First-principles data

MnCuTe$_2$ (space group P-3m1, No. 164), [11-20]–[0001] shear strain: +4.5% | PBE | average nearest-neighbour interatomic distance 2.758 Å | smallest first-neighbour distance of copper 2.746 Å | longest Cu–X distance (X = first-shell neighbor) 2.964 Å
Ru2CoSn (space group P4/mmm) | optB88-vdW | magnetic moment per atom 0.64 Bohr magnetons per atom
TaNbO$_5$ (space group Pm, No. 6), uniaxially strained by -2% along [001] | LDA (remark: doubtful) | unit-cell parameter b 3.802 Å | average nearest-neighbour interatomic distance 1.890 Å | smallest first-neighbour distance of oxygen 1.832 Å
GeZn$_2$O$_3$ (space group P6$_3$mc, No. 186) | r²SCAN | wavenumber of the lowest-lying optical phonon at the Brillouin zone centre (negative if imaginary) -26.42 1/cm
ordered Sn$_{0.25}$Si$_{0.25}$Ge$_{0.5}$O$_2$ (space group P-1, No. 2), (001) in-plane biaxial strain of +1%, no out-of-plane cell relaxation | r²SCAN | electron band mass 0.27 m0
AuSn$_3$ (space group Pm-3m, No. 221) | PBE | compression modulus 59 GPa
ordered PdGe$_{0.25}$Si$_{0.75}$ (space group R3, No. 146) | SevenNet-l3i5 (machine-learned potential) | ΔE$_f$ -0.42 eV per atom
LuH$_3$O$_3$ (space group P6$_3$, No. 173), biaxially strained by -3% in the (11-20) plane | PBEsol | c 3.318 Å | density ρ 6.819 g cm⁻³ | average nearest-neighbour interatomic distance 1.168 Å | smallest first-neighbour distance of lutetium 2.281 Å | longest Lu–X distance (X = first-shell neighbor) 2.768 Å | lattice strain perpendicular to the (11-20) planes 4.478 %
L10 NiPt (space group P4/mmm) | PBE | D(E) averaged from about 0.2 eV below to about 0.2 eV above E$_F$ 1.477 states/eV per atom | mean magnitude of the group velocity on the Fermi surface 3.224 10⁵ m/s | spin polarization near E$_F$ -55.07 % | maximum atom-resolved spin moment 0.737 μ_B | structural energy difference relative to the P2 form -34.74 meV/atom; vs experiment: Ni0.5Pt0.5 (alloy, Fm-3m): ordered moment 0.28 μB (for Ni, magnetic diffuse neutron scattering)
Zn6B2C3O3 (space group Pmm2), at 3 GPa | LDA | D(E) averaged from about 0.4 eV below to about 0.4 eV above E$_F$ 0.189 states/eV per atom
CdPbSSe (space group Pmm2, No. 25) | r²SCAN | electron band mass 0.45 m0
Mg$_2$CdZn$_3$O$_6$ (space group R3, No. 146), uniaxially strained by +2.4% along [0001] | HSE03 | theoretical E$_g$ (direct) 2.639 eV